When BeS [P4/nmm, tetragonal] is calculated with r²SCAN+D3(BJ) (remark: without LO-TO splitting), the ω_max(Γ) is 695 1/cm.
When NbPdGa [I4mm, tetragonal] is calculated with PBEsol (remark: without LO-TO splitting), the ω_max(Γ) is 245 1/cm.
When ZrTiN2O [C2/m] is calculated with r2SCAN (remark: without LO-TO splitting), the ω_max(Γ) is 675 1/cm.
We ran HISS+SOC on chalcopyrite MgGeP2 ((100) biaxial strain, ε = +2%) (remark: without LO-TO splitting) and found that its ω_max(Γ) is 396 1/cm.
We ran PBEsol on K2ThPbSeS3 [Pm] (remark: without LO-TO splitting) and found that its ω_max(Γ) is 272 1/cm.
We ran HSE06 on layered LiMoO2 [R-3m] (at 4 GPa) (remark: without LO-TO splitting) and found that its ω_max(Γ) is 693 1/cm.
We ran PBEsol on ZnCdI4 [P222_1, orthorhombic] (remark: without LO-TO splitting) and found that its ω_max(Γ) is 189 1/cm.
When theta-Al2O3 (uniaxially strained by +1.6% along [100]) is calculated with PBEsol (remark: without LO-TO splitting), the ω_max(Γ) is 820 1/cm. Experimentally, unstrained Al2O3 (corundum, R-3c) has a highest zone-centre phonon of 751 cm⁻¹ (ceramic, Raman backscattering).
When Ba2LaBiO6 [C2/m, monoclinic] (uniaxially strained by -4.5% along [010], zero transverse strain) is calculated with PET-OMAD-S+D3(BJ) (machine-learned potential) (remark: without LO-TO splitting), the ω_max(Γ) is 664 1/cm.
When In2Ga3AlAs6 [P3m1] is calculated with PBEsol (remark: without LO-TO splitting), the ω_max(Γ) is 358 1/cm.
When FeSi2 [P4/mmm] (-2.4% biaxial strain in the (001) plane, other dimensions held) is calculated with PBEsol (remark: without LO-TO splitting), the ω_max(Γ) is 575 1/cm.
When AgCuCdSnSeS3 [P1, triclinic] ((010) biaxial strain, ε = -3%) is calculated with PBEsol (remark: without LO-TO splitting), the ω_max(Γ) is 321 1/cm.
We ran SevenNet-l3i5 (machine-learned potential) on Rb2NaLiS2 [P-4m2, tetragonal] (remark: without LO-TO splitting) and found that its ω_max(Γ) is 282 1/cm.
When Ga6AlAsSb6 [Imm2, orthorhombic] is calculated with HSE06 (remark: without LO-TO splitting), the ω_max(Γ) is 330 1/cm.
We ran r2SCAN on TiNb2Mn [Immm, orthorhombic] (remark: without LO-TO splitting) and found that its ω_max(Γ) is 270 1/cm.
When β-cristobalite SiO2 [I-42d, tetragonal] (+4.5% shear, axes [110] and [001]) is calculated with non-SCC DFTB (tight binding) (remark: without LO-TO splitting), the ω_max(Γ) is 1175 1/cm. When unstrained SiO2 (rutile (stishovite), P42/mnm) is measured, the highest zone-centre phonon is 967 cm⁻¹ (Raman scattering).